Simulation summary

In the lab, KVO3 (Pbcm) shows a = 5.176, b = 10.794, c = 5.68 Å (diffraction, on the paper's own axes). According to DFT-r2SCAN, KVO3 (Pbcm) has an a of 5.189 Å, a unit-cell edge length b of 10.683 Å and a c of 5.653 Å.
As measured, Mg3Cd (P63/mmc) has a = 6.31, c = 5.08 Å (D0_19). According to DFT-PBE, D019 Mg0.75Cd0.25 has an a of 6.342 Å and a c of 5.035 Å.
In experiments on MgWO4 (P2/c), a = 4.688 Å (single crystal, 293 K, single-crystal X-ray diffraction, on the paper's own axes). At the vdW-DF2 level, wolframite-type MgWO4 shows an a of 4.760 Å, a unit-cell edge length b of 5.826 Å, a c of 5.040 Å and a β angle of 90.47 deg.
When BaGa4Se7 (Pc) is measured, a = 7.625, b = 6.511, c = 14.702 Å (X-ray diffraction, on the paper's own axes). At the DFT-PBEsol level, BaGa4Se7 (Pc) shows an a of 7.612 Å, a unit-cell edge length b of 6.513 Å, a c of 14.660 Å and a β angle of 121.07 deg.